hexagonal GaN (space group P63/mmc), initially NiAs-type
functional: DFT-LDA
average volume per atom: 10 Å3/atom
experimental value: GaN (P63mc): volume = 11.52 Å³/atom (diffraction)

tetragonal LaOCl (space group P4/nmm)
functional: MACE-MPA-0 (machine-learned potential)
average volume per atom: 20 Å3/atom
experimental value: volume = 19.46 Å³/atom (diffraction)

orthorhombic In3PAs2 (space group C2221)
functional: DFT (PBEsol)
average volume per atom: 27 Å3/atom

rhombohedral HgZnSTe (space group R3m), at 8 GPa
functional: r2SCAN meta-GGA
average volume per atom: 24 Å3/atom

HfZr3 (space group P63/mmc), -0.8% biaxial strain in the (0001) plane
functional: DFT (PBEsol)
average volume per atom: 22 Å3/atom

tetragonal VCu2Ge (space group P4/mmm)
functional: r2SCAN meta-GGA
average volume per atom: 13 Å3/atom

orthorhombic RuIrCu6Al8 (space group Cmmm), +1% strain applied along the [100] axis
functional: MACE-MPA-0 (machine-learned potential)
average volume per atom: 13 Å3/atom

trigonal Ti2CN (space group P3m1), +2.4% strain applied along the [0001] axis
functional: PET-OMat-S (machine-learned potential)
average volume per atom: 10 Å3/atom

trigonal CaZn2S2Se (space group P3m1)
functional: PBEsol+D3(BJ)
average volume per atom: 23 Å3/atom

monoclinic HfPdSe4 (space group P2/m)
functional: rev-vdW-DF2
average volume per atom: 23 Å3/atom

hexagonal NiCu9 (space group P-6m2), -1% strain applied along the [11-20] axis
functional: DFT (PBEsol)
average volume per atom: 11 Å3/atom

rock salt HfC (space group Fm-3m), at 10 GPa
functional: MACE-MPA-0 (machine-learned potential)
average volume per atom: 12 Å3/atom